DFT results

Zn2STe in P3m1, at 1 GPa | HSE06@PBE | computed lowest direct bandgap 1.041 eV
Cu5Cl4Br in I4/mmm | PBE+D3(BJ) | computed lowest direct bandgap 1.441 eV
AlB5P6 in Cm, +1.6% uniaxial strain along [100], other dimensions held | HSE06@PBE | computed lowest direct bandgap 2.291 eV
GeSiO4 in Cmmm, +1.2% uniaxial strain along [001] | HSE06@PBE | computed lowest direct bandgap 4.908 eV
TaBiSn2O6 in Pmm2 | r2SCANh | computed lowest direct bandgap 2.595 eV
SiSn in P63mc | GLLB-SC | computed lowest direct bandgap 0.839 eV
InBN2 in P3m1 | r2SCAN+rVV10 | computed lowest direct bandgap 1.160 eV
GaCsF4 in I-4m2 | LDA | computed lowest direct bandgap 5.540 eV
Ga2InScO6 in R3, +2.4% biaxial strain in the (0001) plane | GGA-PBEsol | computed lowest direct bandgap 2.298 eV
PbSbAsO6 in P312, +1% biaxial strain in the (0001) plane | HSE06@PBE | computed lowest direct bandgap 3.406 eV
Zn3Mg4O7 in R-3m, R-3m order with 14% unlike pairs | vdW-DF2 | computed lowest direct bandgap 2.125 eV
indium monosulfide (InS), 2D slab | GGA-PBE | computed lowest direct bandgap 1.759 eV
zirconium silicate (ZrSiO4) in F-43m, -1.5% biaxial strain in the (110) plane, other dimensions held | B3LYP | computed lowest direct bandgap 6.688 eV
macedonite (PTO), on the lattice of BaTiO3 | GW (G0W0@PBE) | computed lowest direct bandgap 3.767 eV
SnSi4C5 in Imm2, -1% biaxial strain in the (001) plane | HSE06@PBE | computed lowest direct bandgap 1.867 eV
STO (SrTiO3) in Amm2, +1.5% uniaxial strain along [001] | B3LYP | computed lowest direct bandgap 4.509 eV [expt.: unstrained SrTiO3 (Pm-3m): smallest direct gap = 3.85 eV (spectroscopic ellipsometry at room temperature)]
HfAl2BaO6 in P4/mmm, at 1.5 GPa | HSE06 | computed lowest direct bandgap 4.001 eV
NbTaLi2O6 in R-3, -4.5% biaxial strain in the (0001) plane | HSE06@PBE | computed lowest direct bandgap 4.965 eV
zirconium disulfide (ZrS2), 2D slab | GGA-PBEsol | computed lowest direct bandgap 1.612 eV
HT-LCO | r²SCAN | computed lowest direct bandgap 1.906 eV
GaScSrO4 in I4mm | GGA-PBE | computed lowest direct bandgap 3.431 eV
zinc-blende SiGe, +1.5% biaxial strain in the (001) plane, other dimensions held | WC | computed lowest direct bandgap 0.830 eV
TiHf3S8 in P2/m, +1.5% biaxial strain in the (001) plane | HSE06 | computed lowest direct bandgap 1.136 eV
MoSSe in P-6m2 | PBE+rVV10L | computed lowest direct bandgap 0.801 eV